PBE0@PBE gives a neutral Zn antisite on the Mg site (site 2 of 2) in ZnMgO₂ in P3m1 (32-atom cell) a computed width of the largest electronic gap close to EF of 3.931 eV and a computed HOMO-LUMO gap of 3.931 eV. In experiments on ZnMgO2 (alloy, P63mc), the band gap is 4.5 eV (film).